C6H5HgN5S2 (C2/c): calculated and measured properties

Volume. Calculations give 13.43 Å³/atom with r2SCAN+rVV10. In the lab it is 14.20 Å³/atom (298 K, diffraction).